DD-r²SCANH with spin-orbit coupling predicts that BaCaMgP2 (Cmc2_1) has a calculated band gap of 1.7 eV. r²SCANh gives Mg7Be8PbSn16P32 (P-4) a calculated band gap of 0.5 eV. HSE predicts that Sr5Bi2SnO12 (P21/c) has a calculated band gap of 2.4 eV. Measurements on TiO2 (anatase, I41/amd) find a band gap of 3.2 eV. HSE predicts that TiO2 (titania) (Pmmn) has a calculated band gap of 4.8 eV. HSE predicts that La3Sc2Si3O9N3 (R-3c) has a calculated band gap of 1.8 eV. HSE gives HfGe2O6 (C2/c) a calculated band gap of 5.9 eV. HSE gives Mg5Tc2N8 (Pm) a calculated band gap of 2.9 eV. Measurements on GaAl3O6 (alloy, R-3c) find a band gap of 7.88 eV (film, XPS energy-loss onset). HSE gives GaAl3O6 (Pna2_1) a calculated band gap of 5.9 eV. G0W0 with spin-orbit coupling gives CaLu2Te4 (R-3m) a calculated band gap of 2.0 eV. DD-RSH-CAM with spin-orbit coupling gives Mg7Be15In2Te24 (P1) a calculated band gap of 1.2 eV. r²SCAN gives TiAl7 (Fm-3m) a calculated band gap of 0.0 eV. r²SCAN+rVV10 gives Ca2ZrTe4 (Pbam) a calculated band gap of 0.5 eV. HSE gives Ag23CdTcSb7O32 (C2) a calculated band gap of 0.7 eV. r²SCANh predicts that Ag32N15S8O16F (P1) has a calculated band gap of 1.8 eV. HSE gives GaAlIr2Te8 (Cm) a calculated band gap of 0.7 eV. Experimentally, BaCu2GeS4 (P3121) has a band gap of 2.49 eV (UV-vis diffuse reflectance). r²SCAN predicts that BaCu2GeS4 (P3_121) has a calculated band gap of 1.4 eV. HSE gives Ga2SiO5 (Pnma) a calculated band gap of 5.4 eV. As measured, SiO2 (phase not stated) has a band gap of 9.0 eV (indirect). HSE predicts that moganite (silicon dioxide) has a calculated band gap of 7.9 eV. HSE gives TaO(AsO4) (Pnma) a calculated band gap of 4.7 eV. r²SCAN+U+rVV10 gives CuPd(HCO3)(NO3)3 (P-1) a calculated band gap of 1.3 eV. HSE predicts that Cs4K3Mg6F19 (I4/mmm) has a calculated band gap of 8.7 eV. HSE predicts that LuY2CuO6 (Cmme) has a calculated band gap of 2.0 eV. HSE predicts that RbMo3O6 (P2_1/m) has a calculated band gap of 0.0 eV. HSE gives KErTe2 (R-3m) (remark: 4f levels left out) a calculated band gap of 1.9 eV.